Computed values

compound	symmetry	system	method	remark	calculated band gap [eV]	expt.
CuAlSTe	Pmm2	-	PBEsol	doubtful: it relaxed to a cell whose proportions differ from the given one's by over 8%	0.36	-
Ga7AlN8	Cm	at 4 GPa	LDA	-	2.42	-
ZrPdCuIn	F4̄3m	-	HSE06	-	0.00	-
HfZr₃Pb₂As₂	P3m1	constrained to the HfZr₃Sb₂As₂ lattice	HSEsol	-	0.00	-
BaGe₂As₂	P4₂mc	-	B1WC	-	0.82	-
ZrCo₃Al₂	P4/mmm	-	r2SCAN-L	-	0.00	-
Ni3Au2CuSn2	Pm	+2.4% uniaxial strain along [100]	r2SCAN	-	0.00	-
SrCaAg₄Ge₂S₈	P222	-	rev-vdW-DF2	-	0.24	-
Sc₂CuAlO₅	P3m1	-	GW (G₀W₀@r2SCAN)	-	1.22	-
anatase titanium dioxide	-	shear strain of +1.5% between the [001] and [110] directions	vdW-DF-cx	-	2.04	unstrained TiO2 (anatase, I41/amd): band gap 3.2 eV (bulk)
Ni₅Al₆	Immm	-	LDA	-	0.00	-
Li₂CuSbS₄	Pc	(001) biaxial strain, ε = +2%	HSE06	-	2.04	-
MgV₂O₄	Fd3̄m	constrained to the MgCo₂O₄ lattice	MGGAC	-	0.00	-
Ru₂Co₂Ni₃	Cmmm	constrained to the Fe₂Co₂Ni₃ lattice	HSE06	-	0.00	-
RhSn2	I4/mcm	-2% biaxial strain in the (110) plane	PBEsol+DMFT	-	0.00	unstrained RhSn2 (C16, I4/mcm): band gap 0 eV (a metal, no gap)
C2H7NS	Cc	-	evGW0@r2SCAN	-	6.37	-
C₂₂H₁₈O₂	P1̄	at a pressure of 3 GPa	rVV10	-	1.84	-
CuAl₂S₃I	Cm	uniaxial [100] strain of +4.5%	vdW-DF-C09	-	1.63	-
BeCN2	I-42d	+1.5% biaxial strain in the (001) plane	HSE06	-	5.97	-
In₃GaPAs₃	P3m1	(0001) biaxial strain, ε = -1.5%	r2SCAN+D4	-	0.25	-
Ti₂Nb₄Ni₉	C2/m	-	PBEsol	-	0.00	-
BaIn₂O₄	P2₁/m	-	HSE06	-	3.69	BaIn2O4 (monoclinic, P21/c): band gap 2.8 eV (powder, diffuse reflectance)
C6H2F4O2	P21/c	at 1 GPa	LDA	-	2.72	-
Cs2HfO3	P21/c	-	HSE06	-	4.48	-